Computed values

Within r2SCAN+rVV10, LiScSe2 [Pm, no. 6] is found to have a volume of 20.5 Å³ per atom.

Within r2SCAN+U, LiFe2O3 [P-1] is found to have a volume of 9.5 Å³ per atom.

YCo2Si2 [I4/mmm, no. 139] was studied in PBE, where its volume equals 14.7 Å³ per atom.

Within r2SCAN, Sc3NiSi6 [Amm2, no. 38] is found to have a volume of 16.2 Å³ per atom.

MoSi2-type OsAl2 was studied in r2SCAN+rVV10, where its volume equals 13.7 Å³ per atom.

When PbMnO(BO3) (Pnma) is measured, the volume is 12.16 Å³/atom (diffraction). Within r2SCAN+U+rVV10, PbMnO(BO3) [Pnma, no. 62] is found to have a volume of 12.2 Å³ per atom.

(POBr3)(P4O9) [Cm] was studied in r2SCAN+D4, where its volume equals 18.4 Å³ per atom.

SrCr2O3 [Cmmm, no. 65] was studied in r2SCAN+rVV10, where its volume equals 13.3 Å³ per atom.

MnPdF5 [P-1, no. 2] was studied in r2SCAN, where its volume equals 13.6 Å³ per atom.

Within r2SCAN, Cs2NaGaBr6 [Fm-3m, no. 225] is found to have a volume of 32.9 Å³ per atom.

Within r2SCAN+rVV10, Hg2CdO3 [Cmcm, no. 63] is found to have a volume of 15.3 Å³ per atom.

MgCoGe [P4/nmm] (no spin) was studied in r2SCAN, where its volume equals 15.2 Å³ per atom.